First-principles data

crystal & space group & system & theory & volume [Å^3/atom] & experiment \\
\hline
NiFe & R-3m, No. 166 & - & PBE & 11.3 & NiFe (P4/mmm): volume = 11.49 Å³/atom (diffraction) \\
rock-salt AgBr & Fm-3m & at 4 GPa & PBEsol+D3 & 21.0 & AgBr (Fm-3m) at ambient pressure: volume = 24.07 Å³/atom (diffraction) \\